## InPbLi2 (space group #225)
PBE results
average DOS within approximately ±0.2 eV of the Fermi level: 0.336 states/eV per atom
average Fermi velocity: 11.60 10⁵ m/s

## ordered PbSe0.5Te0.5 (space group #6), +3% biaxial strain in the (010) plane
PBE results
V/N: 34.2 A^3/atom

## CuSbPCl (space group #156), -1.5% biaxial strain in the (0001) plane
PBE+D3(BJ) results
remark: doubtful
average in-plane stress (tensile positive): -1.398 GPa

## Ti2AlCuO6 (space group #146), +2.4% biaxial strain in the (0001) plane
MACE-MPA-0 (machine-learned potential) results
V/N: 10.4 A^3/atom

## WTaCN (space group #156)
PBEsol results
enthalpy of formation: -0.71 eV atom⁻¹

## Mo2WNb (space group #10), -2% biaxial strain in the (001) plane
PBE results
average DOS within approximately ±0.2 eV of the Fermi level: 0.476 states/eV per atom
average Fermi velocity: 7.232 10⁵ m/s
E(ε) − E(0): 16.04 meV/atom
average in-plane stress (tensile positive): -8.046 GPa

## Nb3WO8 (space group P2/m), -3% uniaxial strain along [010]
PBEsol results
first-shell O bond distance (max.): 2.068 Å
average Poisson strain: 0.787 %

## CoNiSi2 (space group Pmc21), at 12 GPa
PBEsol results
average DOS within approximately ±0.2 eV of the Fermi level: 0.322 states/eV per atom

## ZnNi4Mn2Ge (space group #12), +2.4% uniaxial strain along [001]
LDA results
average DOS within approximately ±0.2 eV of the Fermi level: 0.540 states/eV per atom
spin polarisation near the Fermi level: -11.75 %
max. atomic spin moment ms: 3.467 Bohr magnetons

## MoVZrSi6 (space group #3), -0.8% biaxial strain in the (001) plane
PBEsol results
average DOS within approximately ±0.2 eV of the Fermi level: 0.359 states/eV per atom
E(ε) − E(0): 2.415 meV/atom
average in-plane stress (tensile positive): -3.503 GPa

## RhAl3N (space group #221)
PET-OMat-S (machine-learned potential) results
enthalpy of formation: -0.50 eV atom⁻¹

## ordered In0.75Ga0.25N (space group #186)
r2SCAN+D4 results
remark: doubtful: it includes the strain energy of another functional's geometry
energy relative to the P2/m phase: -272.4 meV/atom

## Ga2AlSb3 (space group #156)
HSE06@PBE results
theoretical band gap: 0.83 eV

## orthorhombic SnSrO3 (space group #62)
RPBE results
theoretical band gap: 1.98 eV
lab value: band gap = 3.88 eV (powder, optical absorption edge)

## AlZrHfN3 (space group #156)
SCAN results
theoretical band gap: 0.00 eV

## Al2NCl (space group #156), on the lattice of Ga2NCl
LDA results
theoretical band gap: 0.00 eV

## ordered Ga0.5Al0.5As (space group #1)
PET-OMAD-S (machine-learned potential) results
V/N: 22.8 A^3/atom

## CdHgCl2Br2 (space group P21/m), P21/m order with 0% unlike pairs
PBE+D3(BJ) results
a: 6.841 Å
b-axis lattice constant: 3.970 Å
c-axis length: 12.43 Å
D_calc: 5.426 g/cm³
average nearest-neighbor distance: 2.718 Å
conventional unit-cell parameter β: 99.62 degrees

## ScGe2SbS5 (space group #156), +2% biaxial strain in the (0001) plane
SCAN results
remark: doubtful
reciprocal of the direction-averaged inverse hole effective mass: 0.910 m_e

## PbSb2Te4 (space group #166), +1.5% biaxial strain in the (0001) plane
r2SCAN+rVV10 results
a: 4.433 Å
c-axis length: 41.64 Å
D_calc: 6.755 g/cm³
average nearest-neighbor distance: 3.106 Å
shortest bond length from Sb to its first coordination sphere: 3.028 Å
first-shell Sb bond distance (max.): 3.202 Å
lab value: unstrained PbSb2Te4 (R-3m): a = 4.35, c = 41.712 Å (X-ray diffraction)

## Cu2Co3 (space group #71), -0.8% uniaxial strain along [100]
MEAM (force field) results
V/N: 11.6 A^3/atom

## LuF3 (space group P-3m1), -2.4% uniaxial strain along [0001]
HSE06@PBE results
theoretical band gap: 9.90 eV

## PbGe2Si5 (space group R3m)
SevenNet-0 (machine-learned potential) results
remark: without LO-TO splitting
highest-frequency Γ mode without LO–TO splitting: 430 cm-1

## SnGe3S4 (space group Pm), +0.5% uniaxial strain along [100]
PET-OMAD-S (machine-learned potential) results
V/N: 20.8 A^3/atom

## Cu2NiPt (space group #25)
r2SCAN results
total magnetic moment per atom: 0.21 μB per atom

## Ni5Fe3 (space group #25), +0.5% biaxial strain in the (001) plane
PBE results
average DOS within approximately ±0.2 eV of the Fermi level: 1.008 states/eV per atom
spin polarisation near the Fermi level: -65.43 %
max. atomic spin moment ms: 2.678 Bohr magnetons
E(ε) − E(0): 0.558 meV/atom
average in-plane stress (tensile positive): 1.685 GPa

## ZrSc2BaO6 (space group #123)
rSCAN results
V/N: 12.9 A^3/atom

## Al3ScO6 (space group #8)
r2SCAN results
V/N: 9.6 A^3/atom

## Al2CuNi (space group #10), +1% biaxial strain in the (001) plane
PBEsol results
average DOS within approximately ±0.2 eV of the Fermi level: 0.367 states/eV per atom
average Fermi velocity: 6.642 10⁵ m/s
E(ε) − E(0): 2.273 meV/atom
average in-plane stress (tensile positive): 2.840 GPa

## LuNi4Cu5Zn2 (space group P4/mbm)
PBE results
enthalpy of formation: -0.18 eV atom⁻¹

## AlIn3Sc2N6 (space group #69), Fmmm order with 50% unlike pairs
RPBE results
remark: doubtful: it includes the strain energy of another functional's geometry
ΔE relative to the Pmmm configuration: -7.053 meV/atom

## ordered MgS0.5Se0.5 (space group #160)
HSE06@PBE results
theoretical Eg^dir: 3.660 eV